Q: What does PBE0 give for Ba2Sc2O5 [Pbam, no. 55] (remark: without LO-TO splitting)?
A: The ω_max(Γ) is 733 cm-1.

Q: What does r²SCANh give for Ca2LaTaO6 [Pc] (remark: without LO-TO splitting)?
A: The ω_max(Γ) is 766 cm-1.

Task: estimate the r²SCAN+rVV10 result for Cu2BeSiTe4 [I-42m, no. 121] (remark: without LO-TO splitting).
Answer: ω_max(Γ) 468 cm-1

Q: What does r²SCANh give for BaNb2O6 [Pmma, no. 51] (remark: without LO-TO splitting)?
A: The ω_max(Γ) is 856 cm-1.

Task: estimate the r2SCAN meta-GGA result for zincblende MgO (remark: without LO-TO splitting).
Answer: ω_max(Γ) 512 cm-1
When MgO (rocksalt, Fm-3m) is measured, the highest zone-centre phonon is 396.5 cm⁻¹ (single crystal, 295 K, infrared reflectance).

Q: What does r2SCAN meta-GGA give for Y2Ti2O7 [P21/c, no. 14] (remark: without LO-TO splitting)?
A: The ω_max(Γ) is 933 cm-1.

Task: estimate the r²SCANh result for NaCaTiTaO6 [Pc, no. 7] (remark: without LO-TO splitting).
Answer: ω_max(Γ) 896 cm-1

Q: What does HSE06 hybrid DFT give for BaAg2GeS4 [I-42m] (remark: without LO-TO splitting)?
A: The ω_max(Γ) is 398 cm-1.

Q: What does r²SCAN+U+rVV10 give for trirutile Cr2WO6 (remark: without LO-TO splitting)?
A: The ω_max(Γ) is 867 cm-1.

Task: estimate the HSE06+D3 result for ZrS2 [P-3m1, no. 164] (remark: without LO-TO splitting).
Answer: ω_max(Γ) 346 cm-1
As measured, it has a highest zone-centre phonon of 335 cm⁻¹ (Raman at room temperature).

Q: What does HSE06 hybrid DFT give for Ba3ZnO4 [Pnma, no. 62] (remark: without LO-TO splitting)?
A: The ω_max(Γ) is 531 cm-1.

Q: What does r2SCAN meta-GGA give for Gd2Sn2O7 [Fd-3m] (remark: without LO-TO splitting)?
A: The ω_max(Γ) is 733 cm-1.
Experimentally, it has a highest zone-centre phonon of 741 cm⁻¹ (Raman).

Q: What does r2SCAN meta-GGA give for scheelite ZrGeO4 (remark: without LO-TO splitting)?
A: The ω_max(Γ) is 785 cm-1.
In the lab, it shows a highest zone-centre phonon of 802 cm⁻¹ (powder, Raman spectroscopy).

Task: estimate the r²SCAN+rVV10 result for Ba2InSbSe5 [Cmc21, no. 36] (remark: without LO-TO splitting).
Answer: ω_max(Γ) 236 cm-1

Task: estimate the r2SCAN meta-GGA result for m-ZrO2 (remark: without LO-TO splitting).
Answer: ω_max(Γ) 748 cm-1
In the lab, it shows a highest zone-centre phonon of 753 cm⁻¹ (monoclinic, powder, Raman spectroscopy).

Task: estimate the r²SCAN0 result for Sr2Si3O8 [P21/c, no. 14] (remark: without LO-TO splitting).
Answer: ω_max(Γ) 1204 cm-1